{"formula": "ordered Si0.5Ge0.5(0001) surface", "sg": "P63/mmc", "case": "6.4 Å film with H-terminated surfaces", "xc": "HSE06@PBE", "calculated min. direct gap [eV]": 2.157}
{"formula": "Al2InGa3Sb6(010) surface", "sg": "Cm", "case": "19.7 Å slab", "xc": "GGA-PBEsol", "calculated min. direct gap [eV]": 0.479}
{"formula": "diamond cubic Sn(001) surface", "case": "5.0 Å film with H-terminated surfaces", "xc": "revPBE", "calculated min. direct gap [eV]": 1.595, "experiment": "bulk Sn (α (gray tin), Fd-3m): band gap = 0.0 eV (zero-gap)"}
{"formula": "alpha-quartz SiO2", "sg": "P3121", "case": "(10-10) surface, 7.2 Å film", "xc": "HSE06@PBE", "calculated min. direct gap [eV]": 3.902, "experiment": "bulk SiO2 (P42/mnm): optical gap = 8.75 eV (single crystal, 290 K, optical absorption threshold)"}
{"formula": "ordered Cd0.5Hg0.5S(11-20) surface", "sg": "P3m1", "case": "4.2 Å slab", "xc": "HSE", "calculated min. direct gap [eV]": 2.849}
{"formula": "InGaAlN3", "sg": "Cm", "case": "(010) surface, 8.1 Å film", "xc": "HSE06@PBE", "calculated min. direct gap [eV]": 2.396}
{"formula": "BaTa2O6(100) surface", "sg": "Pbam", "case": "12.2 Å slab", "xc": "GGA-PBE", "calculated min. direct gap [eV]": 3.471, "experiment": "bulk BaTa2O6 (tetragonal, P4/mbm): band gap = 3.8 eV"}
{"formula": "In2GaSe2S", "sg": "Cm", "case": "sheet, 2 layers", "xc": "PBE+D3(BJ)", "calculated min. direct gap [eV]": 1.279}
{"formula": "In2CS", "sg": "P3m1", "xc": "HSE03", "calculated min. direct gap [eV]": 0.318}
{"formula": "Al2GaAs3(11-20) surface", "sg": "P3m1", "case": "8.0 Å slab", "xc": "GGA-PBEsol", "calculated min. direct gap [eV]": 1.347}
{"formula": "AgNO2", "sg": "Imm2", "xc": "HSE06@PBE", "calculated min. direct gap [eV]": 3.292}
{"formula": "alpha-SnSe", "case": "2D sheet, 2-layer stack", "xc": "HSE06@PBE", "calculated min. direct gap [eV]": 1.440, "experiment": "bulk SnSe (orthorhombic (GeS-type, Pnma)): smallest direct gap = 1.07 eV (single crystal, 20 K, photoreflectance)"}